{"formula": "tetragonal BiCa₄I₅", "sg": "I4/mmm", "xc": "PET-OMAD-S+D3(BJ) (machine-learned potential)", "minimum optical phonon frequency ω_min at the Γ point (imaginary modes negative) [1/cm]": 23.25}
{"formula": "tetragonal Ti₂CaBaO₆", "sg": "P4mm", "xc": "PW91", "minimum optical phonon frequency ω_min at the Γ point (imaginary modes negative) [1/cm]": 78.21}
{"formula": "cubic NiSi₂", "sg": "Fm-3m", "case": "strained +3.6% in shear between [001] and [110]", "xc": "PET-OMat-S (machine-learned potential)", "minimum optical phonon frequency ω_min at the Γ point (imaginary modes negative) [1/cm]": 280.6}
{"formula": "orthorhombic Ge₃Si₅", "sg": "Amm2", "case": "+3% isotropic strain within the (001) plane", "xc": "Tersoff (force field)", "minimum optical phonon frequency ω_min at the Γ point (imaginary modes negative) [1/cm]": 122.4}
{"formula": "HfSnO4", "sg": "Cmmm", "xc": "PET-OMAD-S (machine-learned potential)", "minimum optical phonon frequency ω_min at the Γ point (imaginary modes negative) [1/cm]": 46.69}
{"formula": "cubic K3Sb", "sg": "Fm-3m", "case": "at 2 GPa", "xc": "PBE+D3", "minimum optical phonon frequency ω_min at the Γ point (imaginary modes negative) [1/cm]": 79.07}
{"formula": "InTl3C3", "sg": "P-6m2", "xc": "PET-MAD-S 1.6 (machine-learned potential)", "minimum optical phonon frequency ω_min at the Γ point (imaginary modes negative) [1/cm]": 36.40}
{"formula": "tetragonal NbRuBa₂O₆", "sg": "P4/mmm", "xc": "MACE-MPA-0 (machine-learned potential)", "minimum optical phonon frequency ω_min at the Γ point (imaginary modes negative) [1/cm]": 87.15}
{"formula": "tetragonal Au₂Sc", "sg": "I4/mmm", "xc": "PW91", "minimum optical phonon frequency ω_min at the Γ point (imaginary modes negative) [1/cm]": 102.9}
{"formula": "cubic AlInCu", "sg": "F-43m", "xc": "GGA-PBE", "minimum optical phonon frequency ω_min at the Γ point (imaginary modes negative) [1/cm]": 167.2}
{"formula": "tetragonal ZrO₂", "sg": "P4₂/nmc", "case": "uniaxially strained by +3% along [001]", "xc": "PET-OMat-S (machine-learned potential)", "minimum optical phonon frequency ω_min at the Γ point (imaginary modes negative) [1/cm]": 79.85}
{"formula": "inverse perovskite SnCa₃O", "xc": "optB86b-vdW", "minimum optical phonon frequency ω_min at the Γ point (imaginary modes negative) [1/cm]": 115.2}
{"formula": "tetragonal ZrSiS", "sg": "P4/nmm", "case": "+1% isotropic strain within the (001) plane", "xc": "revPBE", "minimum optical phonon frequency ω_min at the Γ point (imaginary modes negative) [1/cm]": 125.9}
{"formula": "TeSe", "sg": "P3221", "case": "+0.8% biaxial strain in the (0001) plane", "xc": "DFT-LDA", "minimum optical phonon frequency ω_min at the Γ point (imaginary modes negative) [1/cm]": 44.13}
{"formula": "rhombohedral GaAlO₃", "sg": "R32", "xc": "GGA-PBE", "minimum optical phonon frequency ω_min at the Γ point (imaginary modes negative) [1/cm]": 178.8}
{"formula": "trigonal HgCdTe₂", "sg": "P3m1", "case": "(0001) in-plane biaxial strain of +1.5%, no out-of-plane cell relaxation", "xc": "GGA-PBEsol", "minimum optical phonon frequency ω_min at the Γ point (imaginary modes negative) [1/cm]": 22.54}
{"formula": "cubic LaNaCs₂Cl₆", "sg": "Fm-3m", "case": "fixed Cs₂NaInCl₆ cell", "xc": "GGA-PBEsol", "minimum optical phonon frequency ω_min at the Γ point (imaginary modes negative) [1/cm]": -46.19, "average high-frequency dielectric constant": 3.012, "zero-frequency electronic refractive index (directional average)": 1.736, "optical birefringence (extraordinary minus ordinary)": 0.000}
{"formula": "Zr3Ge3N8", "sg": "R3", "xc": "PET-OMat-S+D3(BJ) (machine-learned potential)", "minimum optical phonon frequency ω_min at the Γ point (imaginary modes negative) [1/cm]": 75.18}
{"formula": "cubic SnMnTi₂", "sg": "Fm-3m", "xc": "PET-OMat-S (machine-learned potential)", "minimum optical phonon frequency ω_min at the Γ point (imaginary modes negative) [1/cm]": 46.84}
{"formula": "2H-WSe₂", "case": "uniaxially strained by -1.6% along [1-100]", "xc": "PBE+D3(BJ)", "minimum optical phonon frequency ω_min at the Γ point (imaginary modes negative) [1/cm]": 26.71}
{"formula": "orthorhombic YInSb₂N₄", "sg": "Pmm2", "xc": "PET-OMAD-S (machine-learned potential)", "minimum optical phonon frequency ω_min at the Γ point (imaginary modes negative) [1/cm]": -248.9}
{"formula": "hexagonal B₂NAs", "sg": "P-6m2", "xc": "DFT-LDA", "minimum optical phonon frequency ω_min at the Γ point (imaginary modes negative) [1/cm]": -266.1}
{"formula": "Na2Te", "sg": "Fm-3m", "case": "+0.8% uniaxial strain along [111]", "xc": "GGA-PBE", "minimum optical phonon frequency ω_min at the Γ point (imaginary modes negative) [1/cm]": 126.6, "average high-frequency dielectric constant": 4.329}
{"formula": "monoclinic ZnCd₂MgO₄", "sg": "Pm", "xc": "MACE-MPA-0 (machine-learned potential)", "minimum optical phonon frequency ω_min at the Γ point (imaginary modes negative) [1/cm]": 57.75}
{"formula": "tetragonal TaSbS₅", "sg": "I4mm", "xc": "SevenNet-l3i5 (machine-learned potential)", "minimum optical phonon frequency ω_min at the Γ point (imaginary modes negative) [1/cm]": -75.68}
{"formula": "orthorhombic NiIrGe₂", "sg": "Pmn2₁", "xc": "PET-OMat-S (machine-learned potential)", "minimum optical phonon frequency ω_min at the Γ point (imaginary modes negative) [1/cm]": 70.41}
{"formula": "tetragonal GaYN₂", "sg": "I4₁/amd", "case": "fixed YScN₂ cell", "xc": "GGA-PBE", "minimum optical phonon frequency ω_min at the Γ point (imaginary modes negative) [1/cm]": -222.7}
{"formula": "wurtzite ZnS", "case": "uniaxially strained by +2.25% along [0001]", "xc": "Stillinger-Weber (force field)", "minimum optical phonon frequency ω_min at the Γ point (imaginary modes negative) [1/cm]": 85.89}
{"formula": "rutile GeO2", "sg": "P42/mnm", "case": "+2.4% biaxial strain in the (001) plane", "xc": "GGA-PBEsol", "minimum optical phonon frequency ω_min at the Γ point (imaginary modes negative) [1/cm]": 158.9, "average high-frequency dielectric constant": 4.497, "zero-frequency electronic refractive index (directional average)": 2.121, "experiment": "unstrained GeO2 (P42/mnm): electronic permittivity = 4.1 (in the basal plane); unstrained GeO2 (tetragonal, rutile, P42/mnm): refractive index = 2.05"}
{"formula": "Mg2Au3Zn", "sg": "R-3m", "xc": "MACE-MPA-0 (machine-learned potential)", "minimum optical phonon frequency ω_min at the Γ point (imaginary modes negative) [1/cm]": -47.18}
{"formula": "tetragonal TiHfCN", "sg": "P4/mmm", "xc": "PET-OMAD-S (machine-learned potential)", "minimum optical phonon frequency ω_min at the Γ point (imaginary modes negative) [1/cm]": 219.8}
{"formula": "monoclinic PtTaTe₄", "sg": "C2/m", "xc": "rev-vdW-DF2", "minimum optical phonon frequency ω_min at the Γ point (imaginary modes negative) [1/cm]": -55.54}